DFT results

When monoclinic zirconium(IV) molybdate (#15) is calculated with GGA-PBEsol, the lowest Γ-point phonon frequency excluding acoustic modes (imaginary reported as negative) is 63.79 cm-1, the mean clamped-ion dielectric constant is 4.961 and the static refractive index n(0) averaged over directions is 2.227.
We ran GGA-PBEsol on Ba2CaWO6 (C2/m) (+2% uniaxial strain along [001]) (remark: without LO-TO splitting) and found that its maximum zone-center phonon frequency (no LO-TO splitting) is 805 cm-1. Experimentally, unstrained Ba2CaWO6 (I4/m) has a highest zone-centre phonon of 834 cm⁻¹ (powder, Raman).
We ran MACE-MPA-0 (machine-learned potential) on I4 In2 Pb1 (#12) and found that its heat of formation is -0.68 eV atom⁻¹.
We ran RS-DDH on S1 Se1 Zn2 (#160) and found that its calculated Eg (direct) is 2.631 eV.
When Ta4Nb2V (Cmmm) is calculated with HSE06 hybrid DFT, the B0 is 201 GPa.
When TiIr2Ga (P4/mmm) is calculated with PET-OMat-S (machine-learned potential), the B0 is 213 GPa.
When scheelite scandium orthovanadate ((001)-plane biaxial strain: -0.75%) is calculated with evGW0@r2SCAN, the calculated energy band gap is 4.60 eV. In the lab, unstrained ScVO4 (I41/amd) shows an optical gap of 3.49 eV (77 K, lowest band of the luminescence excitation spectrum).
We ran HISS on Ga1 In3 Mg2 O8 (#166) (at the lattice parameters of Cd2In3GaO8) and found that its calculated energy band gap is 4.06 eV.